Simulation summary

We ran PBE on a neutral chlorine vacancy (V_{Cl}) in rhombohedral In2Pd3PCl in R3m (28-atom supercell, elemental reference states) (remark: doubtful: it includes the strain energy of another functional's geometry) and found that its formation energy is 1.25 eV. When triclinic Ga3In4As7 in P1 is calculated with PBEsol, the lattice constant a is 5.908 Å, the unit-cell edge length b is 7.220 Å and the unit-cell edge length c is 9.376 Å. When cubic ordered K2Se0.75S0.25 in Pm-3m is calculated with PET-OMat-S+D3(BJ) (machine-learned potential), the bulk modulus is 17 GPa. When monoclinic Al5Zn2(001) in C2/m (slab thickness = 8.3 Å) is calculated with PBEsol, the E_vac − EF is 4.02 eV. When chalcopyrite silver gallium ditelluride is calculated with LDA, the elastic constant C44 is 25.88 GPa, the ν (Hill average) is 0.353, the vL (polycrystal) is 3.671 km/s, the speed of sound (shear waves, polycrystal) is 1.750 km/s and the Debye temperature (elastic) is 190.3 K. In experiments on it, the longitudinal speed of sound is 2.99 km/s and the Debye temperature is 212 K (chalcopyrite). When a phosphorus dopant on a carbon site (P_{C}) (site 5 of 5) in tetragonal Nb3Hf5C8 in P4/mmm (with 6.25% phosphorus) is calculated with PBEsol, the lattice constant a is 3.248 Å, the unit-cell edge length c is 18.30 Å, the average distance from the impurity site to the 6 nearest atoms is 2.364 Å and the ΔV_atom/V_atom is 2.786 %. When the (001) surface of karrooite (MgTi2O5) in Cmcm (10.1 Å film) is calculated with LDA, the calculated min. direct gap is 2.452 eV. Experimentally, bulk MgTi2O5 (pseudobrookite, Cmcm) has a band gap of 3.4 eV. We ran MACE-MPA-0 (machine-learned potential) on a neutral tungsten vacancy (V_{W}) in orthorhombic TaWTiC3 in Imm2 (30-atom supercell, elemental reference states) and found that its formation energy is 3.33 eV. We ran r2SCAN+rVV10 on a sheet of Ni2SbTe2 in P63/mmc (3 layers) and found that its E_vac − EF is 4.86 eV. We ran PBE on a barium dopant on a strontium site (Ba_{Sr}) in trigonal Ga2SrH2 in P-3m1 (1 in every 8 substituted) and found that its density of states within about 0.4 eV of the Fermi energy is 0.062 states/eV per atom. When the (111) face of cubic Fe (elemental iron) in Fm-3m (slab thickness = 9.8 Å) is calculated with PBEsol (remark: doubtful), the density of states within about 0.2 eV of the Fermi energy is 1.783 states/eV per atom. We ran r2SCAN on a neutral niobium vacancy (V_{Nb}) (4-fold site) in tetragonal Ga2Nb3 in P4/mbm (30-site supercell, μ_Ga at the Ga-rich limit) and found that its formation energy is 2.98 eV. We ran revPBE+D3(BJ) on a neutral Au vacancy (4-fold site) in CsAuBr3 perovskite in I4/mmm (30-atom cell) and found that its calculated largest gap near EF is 1.261 eV and its calculated electronic gap between occupied and empty levels is 0.058 eV. As measured, undoped CsAuBr3 (I4/mmm) has a band gap of 1.6 eV. We ran PBE+D3(BJ) on neutral nitrogen at an interstitial site (N_{i}) in pilsenite (Bi4Te3) (28 atoms/cell) and found that its maximum displacement of a host atom from its unrelaxed position is 0.632 Å. We ran PBEsol on B substituting for C (site 4 of 5) in SnSi4C5 in R3m (1 in 15) and found that its lattice constant a is 3.180 Å, its unit-cell edge length c is 39.52 Å, its average distance from the impurity site to the 4 nearest atoms is 1.965 Å and its ΔV_atom/V_atom is 1.226 %. When the (100) surface of Cd5S2Se2Te in I-4m2 (6.5 Å film) is calculated with HSEsol, the calculated min. direct gap is 1.993 eV. We ran PBE on rhombohedral GaScMgO4(11-20) in R3m (slab thickness = 5.0 Å) and found that its electron affinity χ is 2.69 eV. We ran PBEsol on Li2NbVF6 in R3 (remark: doubtful) and found that its enthalpy of formation is -2.22 eV atom⁻¹. We ran PBEsol on a (110) film of InN (about 8 Å thick) and found that its lattice constant a is 3.288 Å, its unit-cell edge length b is 4.650 Å, its average nearest-neighbor distance ⟨dNN⟩ is 2.259 Å and its geometric thickness (center to center of the outermost atoms) is 6.507 Å. We ran r2SCAN+D3(BJ)-ATM on the (11-20) face of rhombohedral RbSbF6 (rubidium hexafluoroantimonate) in R-3 (slab thickness = 7.7 Å) and found that its surface energy σ is 0.19 J/m². We ran PBE on the (100) face of orthorhombic TiSi (titanium monosilicide) in Cmmm (slab thickness = 7.3 Å) and found that its surface energy σ is 1.57 J/m². We ran PBE+D3 on Cs2AgInCl6 double perovskite in Fm-3m (remark: doubtful: it includes the strain energy of another functional's geometry) and found that its enthalpy of formation is -1.69 eV atom⁻¹. When ZrVZn in Imma is calculated with PET-OMat-S (machine-learned potential) (remark: doubtful: the cell and its end members may not have kept one structure), the mixing enthalpy with respect to Fd-3m ZrV2 and Fd-3m ZrZn2 is 32.82 meV/atom. When 2H-AlAuO2(11-20) in P6_3/mmc (slab thickness = 4.4 Å) is calculated with PBE, the ionization potential is 4.97 eV.